First-principles data

Task: estimate the HSE06@PBE result for trigonal YAgZnP2 (P3m1) (fixed LaAgZnP2 cell).
Answer: calculated band gap 1.19 eV

Task: estimate the r2SCAN meta-GGA result for WZ InP.
Answer: calculated band gap 1.11 eV
Measurements on InP (P63mc) find a band gap of 1.42 eV (nanostructure, 300 K, photoluminescence).

Q: What does PBE+D3(BJ) give for trigonal BiSb5Se6 (P3m1) (fixed BiSb5Te6 cell)?
A: The calculated band gap is 0.00 eV.

Q: What does HSE06@PBE give for ZnSe?
A: The calculated band gap is 2.56 eV.
When ZnSe (F-43m) is measured, the band gap is 2.82 eV.

Task: estimate the r2SCAN meta-GGA result for orthorhombic Os2Si3 (Pbcn).
Answer: calculated band gap 1.00 eV
Experiment gives it a band gap of 2.3 eV (Ru2Si3 type, orthorhombic, 300 K, direct).

Q: What does DFT (PBEsol) give for Ca6ZrO8 (Fm-3m)?
A: The calculated band gap is 3.98 eV.

Q: What does HSEsol give for zinc blende AlP (F-43m)?
A: The calculated band gap is 2.20 eV.
In experiments on it, the band gap is 2.45 eV (300 K).

Q: What does r2SCAN meta-GGA give for HfFe6Ge6-type LuMn6Sn6 (ferromagnetic)?
A: The calculated band gap is 0.00 eV.

Task: estimate the GW (G0W0 from PBEsol) result for HfGeO4 (Cmmm).
Answer: calculated band gap 3.59 eV

Q: What does PBEsol+D3 give for Te-I (-0.8% strain applied along the [11-20] axis)?
A: The calculated band gap is 0.00 eV.
As measured, unstrained Te (P3121) has a band gap of 0.34 eV (crystalline Te).

Q: What does revTPSS give for CaTiO3 (Pm-3m) (on the lattice of SrTiO3)?
A: The calculated band gap is 1.90 eV.
In the lab, unstrained CaTiO3 (orthorhombic perovskite, Pnma) shows a band gap of 3.46 eV.

Task: estimate the vdW-DF-cx result for hexagonal TaMoSe4 (P-6m2) ((0001) biaxial strain, ε = -1.5%).
Answer: calculated band gap 0.00 eV